First-principles data

Calculations on monoclinic hafnium oxide with PET-OMat-S (machine-learned potential) yield a volume of 11.7 Å³ per atom. Measurements on it find a volume of 11.53 Å³/atom (diffraction). Calculations on GeHf5N8 (Pm, monoclinic) with mBJ (remark: doubtful) yield a mean electron mass of 0.48 electron masses. Calculations on SnPbHf2O6 (Amm2, orthorhombic) with HSE06@PBE yield a calculated band gap of 3.28 eV. Calculations on Ti3NiSi4 (Pm) (at 2.5 GPa) with PBEsol yield a lattice constant a of 4.930 Å, a lattice constant b of 3.887 Å, a lattice constant c of 5.797 Å, a density of 4.841 g/cm³, a mean distance to the nearest neighbour of 2.422 Å and a shortest distance from Si to its first shell of neighbours of 2.274 Å. Calculations on 2H delafossite copper indium oxide ((0001) in-plane biaxial strain of -2.4%) with LDA yield a lowest optical phonon at the zone centre (negative if imaginary) of 38.45 cm⁻¹. With r2SCAN+rVV10, we obtain for BaO2 (I4/mmm) (on the lattice of SrO2) (remark: without LO-TO splitting) a top optical phonon of 933 cm⁻¹. When unstrained BaO2 (I4/mmm) is measured, the highest zone-centre phonon is 843 cm⁻¹ (powder, Raman). With MACE-MPA-0 (machine-learned potential), we obtain for SMoO6 (P4/mmm, tetragonal) an elastic constant C44 of 79.89 GPa. Calculations on WMo3S6Se2 (Pm, monoclinic) with GFN1-xTB (tight binding) (remark: doubtful: it relaxed to a cell whose proportions differ from the given one's by over 8%; without LO-TO splitting) yield a top optical phonon of 413 cm⁻¹. Calculations on CaTiNP (R3m, rhombohedral) (with the lattice vectors of CaHfNP) with LDA yield a density of states within about 0.2 eV of the Fermi level of 0.229 states/eV per atom and a mean Fermi velocity of 4.375 10⁵ m/s. With MACE-MPA-0 (machine-learned potential), we obtain for Ba2SnTiO6 (P4mm) a volume of 14.0 Å³ per atom. With LDA, we obtain for PtSSe (P2_1/m, monoclinic) (remark: doubtful) a density of states within about 0.2 eV of the Fermi level of 0.180 states/eV per atom. Calculations on a nanosheet of BiSbI6 (ε = +2% along the shortest lattice translation, zero transverse strain) with r2SCAN yield an ionization potential of 6.59 eV. With PBE, we obtain for PtPdSi2 (Pmn21) (-3% biaxial strain in the (001) plane) a volume of 14.8 Å³ per atom. With LDA, we obtain for CsCl-type ruthenium aluminide (uniaxial strain ∥ [001]: +1.2%) a density of states within about 0.2 eV of the Fermi level of 0.806 states/eV per atom and a mean Fermi velocity of 5.479 10⁵ m/s. Calculations on iridium monosilicide (P2_13, cubic) with r2SCAN yield a volume of 13.3 Å³ per atom. In experiments on IrSi (Pnma), the volume is 13.99 Å³/atom (diffraction). Calculations on AuCu6 (R-3m) with RPBE yield a density of states within about 0.2 eV of the Fermi level of 0.303 states/eV per atom. Calculations on InGa3Al2As6 (P3m1, trigonal) ((11-20) in-plane biaxial strain of +0.5%) with PET-OMAD-S (machine-learned potential) yield an energy relative to the unstrained cell of 0.456 meV/atom and a mean in-plane stress, positive in tension of 0.622 GPa. Calculations on LaYSc2O6 (Cm) (+0.75% uniaxial strain along [100]) with HSE06 yield a calculated smallest direct gap of 4.970 eV. With vdW-DF-cx, we obtain for HfTa2Nb2N5 (R-3m) a density of states within about 0.2 eV of the Fermi level of 0.414 states/eV per atom. Calculations on B2 CoGa (uniaxial strain ∥ [110]: -2.4%) with PET-OMAD-S (machine-learned potential) yield a volume of 11.4 Å³ per atom. In experiments on unstrained CoGa (Pm-3m), the volume is 11.92 Å³/atom (diffraction). With PBE, we obtain for MgMnGe (P4/nmm, tetragonal) (uniaxial strain ∥ [001]: -2.25%) a mean transverse strain of 0.527 %. With WC, we obtain for CoNbO4 (Cmmm, orthorhombic) (pressurized to 15 GPa) a density of states within about 0.2 eV of the Fermi level of 0.316 states/eV per atom. With r2SCAN, we obtain for PdNiAg2 (Pmmm, orthorhombic) (remark: doubtful) a density of states within about 0.2 eV of the Fermi level of 0.705 states/eV per atom and a spin polarisation near the Fermi level of -57.22 %. With PBEsol, we obtain for Lu2TiCoO6 (Fm-3m, cubic) a density of states within about 0.2 eV of the Fermi level of 0.240 states/eV per atom, a spin polarisation near the Fermi level of 81.58 % and a largest spin moment on one atom of 0.769 μB.